Simulation summary

When CuNbO3 (C2/m) is measured, the smallest direct gap is 2.09 eV (powder, diffuse reflectance). CuNbO3 (space group R3c) was studied in HSE06, where its theoretical smallest direct band-gap energy E$_{g}$,dir equals 1.84 eV.
Within r2SCAN, the (11$\bar{2}$8) surface plane of LuBO$_{3}$ (lutetium borate) (space group P$\bar{6}$2c, No. 190) is found to have an E$_{surf}$ of 1.1 J/m².
Within r2SCAN, the (211) surface of MoTc4Si3 (space group C2/m) is found to have a WF of 4.7 eV.
BeSiO$_{3}$ (space group R$\bar{3}$c, No. 167) was studied in r2SCAN, where its net spin moment equals 0.0 Bohr magnetons per atom.
Within r2SCAN, the (10-11) surface of WSi (space group P-6m2) is found to have an E$_{surf}$ of 2.6 J/m².
Mg$_{4}$WO$_{5}$ (space group I4/m, No. 87) was studied in r2SCAN+U, where its volumetric mass density equals 6.08 g/cm3 and its energy relative to competing phases equals 343 meV per atom.
Within r2SCAN, RuPo$_{2}$ (space group Pnnm, No. 58) (remark: with spin-orbit coupling) is found to have an energy relative to competing phases of 65 meV per atom.
Ta$_{5}$Ru$_{3}$ (space group R$\bar{3}$m, No. 166) was studied in r2SCAN, where its bulk elastic modulus equals 255 GPa.